First-principles data

## hexagonal intermetallic CaRh3ZnGa in P-6m2, #187
r²SCAN results
remark: metallic, and in good metals electrons carry most of the heat
K/G: 2.65
longitudinal sound velocity: 5.08 km/s
shear sound velocity: 2.55 km/s
vm: 2.86 km/s
Debye temperature θD: 331 K
κ_min: 0.86 W m-1 K-1

## norsethite barium magnesium carbonate in R-3c, #167
r²SCAN results
bulk modulus: 76 GPa
measured: bulk modulus = 66.2 GPa (single crystal, single-crystal X-ray diffraction in a diamond-anvil cell)

## monoclinic strontium lead iodide SrPb2I6 in C2/m, #12
r2SCAN+rVV10 results
cell volume per atom: 43.5 Å3/atom

## cubic scandium silver oxide Sc3AgO in Pm-3m, #221
r²SCAN results
Fermi-level DOS projected onto Sc 3d orbitals (per eV per Sc atom): 0.93
Fermi-level DOS projected onto Ag 4d orbitals (per eV per Ag atom): 0.064
Fermi-level DOS projected onto O 2p orbitals (per eV per O atom): 0.005

## CaZn3Al4 in P4/mmm
r²SCAN results
G: 43.2 GPa
Young's modulus: 108 GPa
Poisson's ratio: 0.25
theoretical density: 3.88 g/cm³
bulk modulus (K): 71.6 GPa
universal elastic anisotropy index: 0.30

## ErNiIn in P-62m
r²SCAN results
real relative permittivity (n² − k²) at 633 nm: 1.7
imaginary part of the dielectric constant at a wavelength of 633 nm: 18

## TaNb5Rh2 in P-4m2
r²SCAN results
EFG Vzz (Ta): 18.5 ×10²¹ V/m²
EFG asymmetry parameter η at the Ta site: 0.00
Ta quadrupolar coupling constant CQ (absolute value): 1417 MHz
highest Ta NQR frequency: 304 MHz
EFG Vzz (Rh): -0.80 ×10²¹ V/m²
EFG asymmetry parameter η at the Rh site: 0.18

## triclinic yttrium bismuth titanium oxide YBi7Ti6O24 in P1, #1
r²SCAN results
E_above_hull: 1 meV atom⁻¹
cohesive energy (E_coh): 5.53 eV atom⁻¹
theoretical density: 7.58 g/cm³
formation energy E_f calculated with spin–orbit coupling (SOC): -2.380 eV atom⁻¹

## orthorhombic barium gold tin sulfide BaAu2SnS4 in C2221, #20
r2SCAN+rVV10 results
bulk modulus: 38 GPa

## orthorhombic gold indium silicide Au3In2Si in Cmcm, #63
r²SCAN results
ρλ product along the least favorable axis: 17.7 ×10⁻¹⁶ Ω m²

## MgSiS3 in P21/m
r2SCAN+rVV10 results
Si 3p orbital occupancy per atom: 2.2
S 3p orbital occupancy per atom: 4.9
band center ε_3p − E_VBM of occupied S states: -2.39 eV

## cubic Y4GeAs3 in Pm-3m, #221
r²SCAN results
distance between the nearest yttrium and arsenic atoms: 2.92 angstrom
distance between the nearest yttrium and germanium atoms: 2.92 angstrom